Computed values

Compound	Space group	System	Functional	Remark	Result	lab value
ZrSi2CGe2	Imm2	+1.5% equibiaxial strain in (100)	PET-OMat-S (machine-learned potential)	-	average volume per atom 19 Å³/atom	-
RbScMnCl6	P312	-	MACE-MPA-0 (machine-learned potential)	-	E_f -1.9 eV atom⁻¹	-
MgCd2Sn	P4/mmm	-	r²SCAN	without LO-TO splitting	highest optical phonon frequency at Γ 179 cm^-1	-
In2AlGaSe4	I-42m	-	BEEF-vdW	-	E_f -0.6 eV atom⁻¹	-
GaAlN2	R-3m	under an applied pressure of 4.5 GPa	GLLB-SC	-	calculated lowest direct band-gap energy E_dir 4.979 eV	-
ZrTiO4	I41md	-	HSE06	-	calculated lowest direct band-gap energy E_dir 4.095 eV	ZrTiO4 (alloy, Pbcn): band gap 3.65 eV (diffuse reflectance at room temperature)
Mg2SiGeSe6	R3	-	LAK	-	hole effective mass (harmonic mean over directions) 0.548 m₀	-
Ga4N3P	Cm	-	PBEsol	-	average volume per atom 13 Å³/atom	-